When Li6CdCl8 (Fm-3m, no. 225) is calculated with MACE-MPA-0 (machine-learned potential) (remark: without LO-TO splitting), the ω_max(Γ) is 379 cm^-1.
We ran DFT-PBEsol on CoIr2 (P-3m1) (+1% biaxial strain in the (0001) plane) (remark: doubtful) and found that its magnetic moment per atom is 0.54 μB per atom.
We ran DFT-PBEsol on ordered Ge0.25Si0.75O2 (P-4, no. 81) and found that its theoretical Eg (direct) is 5.154 eV.
When RuFe (Cm) (-1% biaxial strain in the (001) plane) is calculated with DFT-PBEsol (remark: doubtful), the volume per atom is 11.6 A^3/atom.
When HfWCTi (R3m, no. 160) is calculated with MACE-MPA-0 (machine-learned potential) (remark: without LO-TO splitting), the ω_max(Γ) is 456 cm^-1.
Experimentally, In2O3 (R-3c) has a volume of 12.61 Å³/atom (diffraction). We ran DFT (LDA) on corundum-type indium(III) oxide (R-3c, no. 167) and found that its volume per atom is 12.6 A^3/atom.
In experiments on unstrained Ta2C (P-3m1), the density is 15.1 g/cm³ (298 K). In experiments on unstrained Ta2C (hcp, P-3m1), a = 3.105, c = 4.944 Å. When α-Ta2C (P-3m1) (+1% biaxial strain in the (0001) plane) is calculated with DFT-PBEsol, the unit-cell parameter a is 3.129 Å, the c lattice constant is 4.897 Å, the density is 14.96 g cm⁻³, the mean NN distance is 2.189 Å, the shortest C nearest-neighbour distance is 2.189 Å and the longest center-to-vertex distance in the C coordination polyhedron is 2.189 Å.
When HFeSe2 (Pnnm, no. 58) is calculated with DFT-PBE, the magnetic moment per atom is 0.23 μB per atom.